Computed values

Crystal, Space group, Case, Functional, Remark, Result, measured
Ba2SrIn2As4, C2/m, -, DFT (PBEsol), -, bulk modulus K 41 GPa, -
ReO3 (rhenium trioxide), "P4/mmm, tetragonal", -, DFT (PBEsol), -, average volume per atom 13.1 Å3/atom, ReO3 (Pm-3m): volume = 13.02 Å³/atom (diffraction)
LiO, C2/m, -, DFT-LDA, -, calculated VBM–CBM gap 2.51 eV, "LiO (P63/mmc): optical gap = 3.0 eV (powder, 295 K, UV/Vis diffuse reflectance)"
Na2SnZrSeS3, "Pm, monoclinic", -, AM05, -, average volume per atom 22.4 Å3/atom, -
MgK2ZnH6, "Fm-3m, cubic", -, PET-MAD-S 1.6 (machine-learned potential), -, average volume per atom 11.9 Å3/atom, -
NaCaP, "F-43m, cubic", -, DFT (PBEsol), without LO-TO splitting, top zone-centre optical mode 234 cm⁻¹, -
Sr3ZnO, "Pm-3m, cubic", -, DFT (PBEsol), -, bulk modulus K 38 GPa, -
CrCdGaF6, "P312, trigonal", -, SevenNet-l3i5 (machine-learned potential), without LO-TO splitting, top zone-centre optical mode 467 cm⁻¹, -
Al5PAsSb3, "Imm2, orthorhombic", at 3 GPa, r2SCAN meta-GGA, -, maximum distance from As to its first-shell neighbors 2.466 Å; relative change in volume ΔV/V_0 -4.151 %, -
LaTi2Zn, P4/mmm, on the lattice of LaSc2Zn, r2SCAN meta-GGA, -, mean carrier speed at the Fermi energy 1.802 10⁵ m/s; polarization-averaged intraband plasma energy 2.642 eV; ab-plane unscreened plasma frequency 2.554 eV; c-axis Drude plasma frequency 2.809 eV; directionally averaged resistivity–mean free path product 17.32 10⁻¹⁶ Ω m²; in-plane ρ_0 × λ (⊥ c) 18.38 10⁻¹⁶ Ω m², -
Mg4HgS5, "R3m, rhombohedral", -, PET-MAD-S 1.6 (machine-learned potential), -, average volume per atom 23.4 Å3/atom, -
SnGe2SiS8, "P-4, tetragonal", -, r2SCAN+D3(BJ)-ATM, without LO-TO splitting, top zone-centre optical mode 535 cm⁻¹, -
MgSbO3, R-3, -, DFT (PBEsol), -, Debye temperature Θ_D from the average sound velocity 541.9 K, -
TaCu2Al, "Fm-3m, cubic", -, optB88-vdW, doubtful, mean density of states in a window of roughly ±0.2 eV centred on E_F 0.581 states/eV per atom, -
YCuS2, "R-3m, rhombohedral", -, DFT (PBEsol), -, average volume per atom 24.7 Å3/atom, YCuS2 (Pnma): volume = 21.06 Å³/atom (diffraction)
V3S2, "I4/mmm, tetragonal", -, DFT (PBEsol), -, mean density of states in a window of roughly ±0.2 eV centred on E_F 0.681 states/eV per atom, -